| Compound | Symmetry | Case | Method | Remark | Highest zone-center phonon frequency [cm-1] | measured |
|---|---|---|---|---|---|---|
| B1 silver(I) chloride | - | (001) plane strained biaxially by -0.5% | LDA | without LO-TO splitting | 139 | unstrained AgCl (Fm-3m): highest zone-centre phonon = 119 cm⁻¹ (25 K, far-infrared reflection) |
| Ni3Sn2Sb2 | C2/m | - | PBE | without LO-TO splitting | 222 | - |